Calculated properties

According to r2SCAN+SOC, La4Pd3Rh (space group P-1) has a near-Fermi-level density of states (DOS, window half-width ≈ 0.4 eV) of 0.685 states/eV per atom.
According to TPSS, vanadium dioxide (VO₂) (space group Pa3̄) has a near-Fermi-level density of states (DOS, window half-width ≈ 0.4 eV) of 0.658 states/eV per atom, a spin polarization around the Fermi energy of 99.62 % and a highest spin magnetic moment among all atomic sites of 1.129 μB.
At the BEEF-vdW level, C₂₄H₁₂Cl₄N₄O₂S₈ (space group P1̄) shows a near-Fermi-level density of states (DOS, window half-width ≈ 0.4 eV) of 0.082 states/eV per atom.
According to r²SCAN, Hf₃Co₂Zr₂Si₅ (space group Pmm2) has a near-Fermi-level density of states (DOS, window half-width ≈ 0.4 eV) of 0.619 states/eV per atom.
According to PBEsol, Ta₂CrFe (space group Fm3̄m) has a near-Fermi-level density of states (DOS, window half-width ≈ 0.4 eV) of 0.669 states/eV per atom.
According to r²SCAN, TaTi₃V₆W₂ (space group R3̄m) (R3̄m configuration, 38% heteroatomic pairs) has a near-Fermi-level density of states (DOS, window half-width ≈ 0.4 eV) of 1.508 states/eV per atom and a ΔE vs. R3m order of -0.858 meV atom⁻¹.
At the r²SCAN level, CdSn₂Se₂Te (space group Cmc2₁) (at the lattice parameters of PbSn₂Se₂Te) shows a near-Fermi-level density of states (DOS, window half-width ≈ 0.4 eV) of 0.177 states/eV per atom.
According to OFR2, Cu₃AuAg₂Zn₈ (space group Pm) (at 2.5 GPa) (remark: doubtful: the cell's symmetry or starting geometry may have kept it from a lower structure) has a near-Fermi-level density of states (DOS, window half-width ≈ 0.4 eV) of 0.227 states/eV per atom.
At the r²SCAN level, Zr₄Ta₄SiGe₃ (space group Pm) (at the lattice parameters of Zr₄Mo₄SiGe₃) shows a near-Fermi-level density of states (DOS, window half-width ≈ 0.4 eV) of 0.493 states/eV per atom, a Hill shear modulus of 109.4 GPa, an E_Hill of 279.2 GPa, a Poisson's ratio (Voigt–Reuss–Hill average) of 0.276, a longitudinal sound velocity vl (polycrystalline) of 5.760 km s⁻¹ and a shear sound speed (polycrystalline) of 3.202 km s⁻¹.
According to rev-vdW-DF2, Pt₃HfTeSe₇ (space group P3m1) (at 1 GPa) has a near-Fermi-level density of states (DOS, window half-width ≈ 0.4 eV) of 0.306 states/eV per atom.
According to HSE06, EuHg (space group R3̄m) has a near-Fermi-level density of states (DOS, window half-width ≈ 0.4 eV) of 0.645 states/eV per atom, a spin polarization around the Fermi energy of 17.76 % and a highest spin magnetic moment among all atomic sites of 7.093 μB.
According to PBEsol, Pt₄Cu₃AgAs₈ (space group P3̄m1) has a near-Fermi-level density of states (DOS, window half-width ≈ 0.4 eV) of 0.408 states/eV per atom.
At the AM05+SOC level, TiNiSi-type MnCoSi (+3% equibiaxial strain in (001)) shows a near-Fermi-level density of states (DOS, window half-width ≈ 0.4 eV) of 0.689 states/eV per atom, a highest spin magnetic moment among all atomic sites of 2.880 μB and a maximum on-site orbital magnetic moment (absolute value) of 0.029 μB. In experiments on unstrained MnCoSi (Pnma), the ordered moment is 2.2 μB (for Mn, roughly, in the non-collinear state).
According to PBEsol, Ru2MoAl7Co (space group Cm) has a near-Fermi-level density of states (DOS, window half-width ≈ 0.4 eV) of 0.529 states/eV per atom, a spin polarization around the Fermi energy of -33.62 %, a Hill shear modulus of 69.92 GPa, an E_Hill of 183.2 GPa, a highest spin magnetic moment among all atomic sites of 1.099 μB and a Poisson's ratio (Voigt–Reuss–Hill average) of 0.310.
According to PBEsol, ScNiNS (space group P4/mmm) has a near-Fermi-level density of states (DOS, window half-width ≈ 0.4 eV) of 0.492 states/eV per atom.
At the r²SCAN level, Ti₅Ni₆Cu (space group Immm) shows a near-Fermi-level density of states (DOS, window half-width ≈ 0.4 eV) of 0.911 states/eV per atom.
According to MS-PBEl, PtMoO4 (space group P21212) has a near-Fermi-level density of states (DOS, window half-width ≈ 0.4 eV) of 0.529 states/eV per atom.
At the WC level, NiIn₅ (space group I4/mcm) shows a near-Fermi-level density of states (DOS, window half-width ≈ 0.4 eV) of 0.362 states/eV per atom and a total energy with respect to the Pmma structure of 10.42 meV atom⁻¹.
At the r²SCAN level, ZrNbZn6 (space group Amm2) shows a near-Fermi-level density of states (DOS, window half-width ≈ 0.4 eV) of 0.481 states/eV per atom and a ΔE vs. P4/mmm order of 0.979 meV atom⁻¹.
According to PBEsol, chromium diarsenide (CrAs₂) (space group Pa3̄) has a near-Fermi-level density of states (DOS, window half-width ≈ 0.4 eV) of 0.832 states/eV per atom, a spin polarization around the Fermi energy of 31.20 %, a highest spin magnetic moment among all atomic sites of 2.636 μB and a total energy with respect to the C2/m structure of 304.0 meV atom⁻¹.
According to SOGGA11, lithium ruthenate (Li₂RuO₃) (space group C2/m) (C2 configuration, 50% heteroatomic pairs) has a near-Fermi-level density of states (DOS, window half-width ≈ 0.4 eV) of 0.479 states/eV per atom.
At the HSE06 level, Y₅ScSb₆ (space group C2/m) shows a near-Fermi-level density of states (DOS, window half-width ≈ 0.4 eV) of 0.106 states/eV per atom.
At the rev-vdW-DF2 level, ScMn₂Ga₅ (space group I4/mmm) (spin-polarized, FM) shows a near-Fermi-level density of states (DOS, window half-width ≈ 0.4 eV) of 0.445 states/eV per atom, a spin polarization around the Fermi energy of -12.28 % and a highest spin magnetic moment among all atomic sites of 2.213 μB.
At the OFR2 level, Sn3ZnN2 (space group P63/mmc) shows a near-Fermi-level density of states (DOS, window half-width ≈ 0.4 eV) of 0.280 states/eV per atom.